Benchmark for Zn3(AsO4)2 (P21/c)

Volume: calculated: r2SCAN+rVV10 12.99 Å³/atom; HSE06 13.51 Å³/atom; r²SCAN 13.23 Å³/atom | expt.: 13.25 Å³/atom (diffraction)